When NaY$_{2}$Zn$_{8}$In (Pmm2) is calculated with vdW-DF-C09, the volume is 18.0 Å³/atom. When V2WCN2 (Amm2) (+4.5% biaxial strain in the (001) plane, other dimensions held) is calculated with PBEsol, the mean distance to the nearest neighbour is 2.131 Å, the shortest distance from V to its first shell of neighbours is 2.107 Å and the longest distance from V to its first shell of neighbours is 2.193 Å. We ran PBE on 4H-zinc sulfide (P6$_{3}$mc) (P63mc before relaxation) and found that its calculated smallest direct gap is 2.045 eV. Experimentally, it has a band gap of 3.85 eV (4H). We ran PBE on AgHgAsS$_{3}$ (Cc) and found that its shortest distance from As to its first shell of neighbours is 2.282 Å and its longest distance from As to its first shell of neighbours is 2.330 Å. We ran AM05 on WC-type tungsten mononitride (+1.6% uniaxial deformation along [1-100]) and found that its density of states within about 0.2 eV of the Fermi level is 0.515 states/eV per atom and its mean Fermi velocity is 7.005 10⁵ m/s. When NbNi$_{3}$ (Pmmn) is calculated with r2SCAN, the volume is 12.0 Å³/atom. In experiments on NbNi3 (Pmmn), the volume is 12.44 Å³/atom (diffraction). We ran PBE on Pt4Co2Ge3 (Amm2) (-1% biaxial strain in the (001) plane) and found that its longest distance from Ge to its first shell of neighbours is 2.854 Å and its strain normal to the (001) plane is 1.499 %. We ran PBEsol on SiGe$_{2}$N$_{4}$ (P2$_{1}$/m) (biaxially strained by +3% in the (010) plane) and found that its energy relative to the unstrained cell is 28.48 meV/atom and its mean in-plane stress, positive in tension is 12.71 GPa. We ran LAK on NbWC$_{2}$ (R-3m) and found that its calculated band gap is 0.00 eV. When ordered Sn$_{0.75}$Si$_{0.75}$Ge$_{0.5}$C (P3m1) is calculated with LDA (remark: doubtful: it includes the strain energy of another functional's geometry), the energy of formation is 0.45 eV/atom. We ran optB88-vdW on ordered Ge$_{0.5}$Si$_{1.5}$C$_{3}$ (Cm) (biaxially strained by -1.2% in the (010) plane) and found that its density of states within about 0.2 eV of the Fermi level is 0.073 states/eV per atom. When Mn$_{2}$CoPdNi$_{12}$ (I4/mmm) is calculated with PBEsol, the density is 9.320 g/cm³, the mean distance to the nearest neighbour is 2.459 Å, the lattice constant a is 4.974 Å, the lattice constant c is 14.11 Å and the mean distance from the Pd site to its 12 nearest neighbours is 2.510 Å.